DFT results

With GGA-PBE, we obtain for a sheet of Cd2SnBr6 (on the lattice of Mg2SnBr6) an electron affinity of 3.70 eV.
With GGA-PBEsol, we obtain for VSi5C6 in P3m1 (spins alternating (0001) planes) a volume of 10.6 Å³ per atom.
Calculations on tetragonal Al2CoCu in P4/mmm (uniaxial strain ∥ [110]: +0.8%) with DFT-LDA yield a lowest optical phonon at the zone centre (negative if imaginary) of 165.1 cm⁻¹.
Calculations on rhombohedral LaCoO3 with GGA-PBEsol yield a lattice constant a of 5.417 Å, a lattice constant c of 12.83 Å, a density of 7.511 g/cm³ and a mean distance to the nearest neighbour of 2.014 Å. In the lab, it shows a = 5.438, c = 13.118 Å (powder XRD) and a density of 7.3 g/cm³ (perovskite, from unit-cell volume).
With PET-MAD-S 1.6 (machine-learned potential), we obtain for trigonal AuCuSn2 in P-3m1 (-2.4% (10-10) biaxial strain) an energy relative to the unstrained cell of 8.695 meV/atom and a mean in-plane stress, positive in tension of -2.896 GPa.
Calculations on tetragonal Bi in P4/nmm with PBE+D3(BJ) yield a density of states within about 0.4 eV of the Fermi level of 0.571 states/eV per atom.
With LAK, we obtain for rhombohedral VAlO3 in R-3 ((0001) biaxial strain, ε∥ = -4.5%, ε⊥ = 0) a density of states within about 0.2 eV of the Fermi level of 0.225 states/eV per atom, a spin polarisation near the Fermi level of 100 % and a largest spin moment on one atom of 1.823 μB.
With GGA-PBEsol, we obtain for w-BN in P63mc (+3.38% shear strain between [1-100] and [11-20]) a lowest optical phonon at the zone centre (negative if imaginary) of 465.9 cm⁻¹.
Calculations on cubic LaYTi2Se6 in Fm-3m with revPBE yield a volume of 25.3 Å³ per atom.
Calculations on SnGe in P63mc with MACE-MPA-0 (machine-learned potential) (remark: without LO-TO splitting) yield a top optical phonon of 190 cm⁻¹.
With r2SCAN meta-GGA, we obtain for orthorhombic Pb2HfTiO6 in Pmm2 (+1% (001) biaxial strain) an energy relative to the unstrained cell of 1.833 meV/atom and a mean in-plane stress, positive in tension of 2.196 GPa.
With revPBE, we obtain for a 2D form of In5GaTe2Se4 (+1.5% in-plane biaxial strain) (remark: doubtful) an electron affinity of 4.18 eV.
With GGA-PBE, we obtain for monoclinic Li2TaNbO6 in C2 (uniaxial strain ∥ [001]: -0.5%) a mean electron mass of 1.72 electron masses.
With vdW-DF-cx, we obtain for CdI2-type PtSe2 (-2% (0001) biaxial strain) (remark: without LO-TO splitting) a top optical phonon of 227 cm⁻¹.
Calculations on orthorhombic InSe in Pnnm (constrained to the InS lattice) with GGA-PBEsol (remark: doubtful: the gap is so narrow that the bands may be crossed or inverted) yield a calculated band gap of 0.02 eV. Experimentally, unstrained InSe (γ, R3m) has a band gap of 1.26 eV (single crystal, 300 K, direct).
With revPBE, we obtain for orthorhombic GeSi3O8 in Pmm2 (remark: doubtful: it includes the strain energy of another functional's geometry) an energy of formation of -2.13 eV per atom.